WMoSe2Te2 (Pmm2), antimony atom occupying a tellurium lattice site (Sb_Te) (next to 3 W), 1 in every 8 substituted / PET-OMAD-S+D3(BJ) (machine-learned potential) / substitution energy: 0.65 eV
CeAl, (110)-oriented film, approximately 9 Å thick, with Y on the outermost Ce sites / PBEsol / work function: 3.19 eV
WMoGeSi3 (P4/mmm), tantalum atom occupying a tungsten lattice site (Ta_W) (next to 2 Ge and 8 Si), 1 in every 8 substituted / HSE06 / substitution energy: -0.30 eV
Np2Ni2In (P4/mbm) / PBEsol (remark: not the ground state) / lattice constant a: 7.020 Å / lattice constant c: 3.729 Å / density: 12.76 g/cm³ / mean distance to the nearest neighbour: 2.723 Å / shortest distance between two atoms: 2.673 Å
In6AlP6As (R3m), neutral vacant phosphorus site (Va_P) (site 2 of 6), 42-atom cell, chemical potentials of the pure elements / SevenNet-l3i5 (machine-learned potential) / formation energy: 1.86 eV
Hg2CuTi-type Mn2CoGe / PBEsol (remark: doubtful) / lattice constant a: 5.648 Å / density: 8.900 g/cm³ / mean distance to the nearest neighbour: 2.446 Å / shortest distance between two atoms: 2.446 Å [experiment: a = 5.8 Å (polycrystal, powder XRD)]
VAu8 (I4/mmm) / MACE-MPA-0 (machine-learned potential) (remark: not the ground state) / volume: 17.8 Å³/atom
V2NbGa2 (P4/mbm) / HSE06 / formation energy: -0.25 eV/atom
Tl2TiO3 (Pnma), (100) surface plane, thickness t = 6.3 Å / r²SCAN / mean distance to the nearest neighbour: 2.031 Å / distance between the film's outermost nuclei: 5.867 Å / shortest distance between two atoms: 1.796 Å
Ti2Fe (I4/mmm), (110) surface plane, thickness t = 6.3 Å / LDA / work function: 4.14 eV
Zr2SnPtSe8 (P3m1), neutral oxygen interstitial defect (O_i), 36-atom cell, chemical potentials of the pure elements / MACE-MPA-0 (machine-learned potential) (remark: doubtful: it includes the strain energy of another functional's geometry) / formation energy: -1.94 eV
W3MoS7Se (Pm), phosphorus atom occupying a sulfur lattice site (P_S) (site 6 of 7), 1 in every 28 substituted / r2SCAN+rVV10 / substitution energy: 1.96 eV
CdZn2S3 (Imm2), (100) surface plane, thickness t = 3.9 Å / HSE06 / ionization potential: 6.73 eV
Mg2Sc3Pd4, (0001) film, about 9 Å thick (on the ordered crystal's own axes) / PBEsol / density of states within about 0.2 eV of the Fermi level: 0.708 states/eV per atom
KTl (Cmce), neutral oxygen interstitial defect (O_i), 24-site supercell / HISS / calculated widest gap near the Fermi level: 0.484 eV / calculated gap between filled and empty levels: 0.484 eV
WMo3C2 (P2), neutral interstitial molybdenum (Mo_i), 24-site supercell / r2SCAN+SOC / density of states within about 0.4 eV of the Fermi level: 0.499 states/eV per atom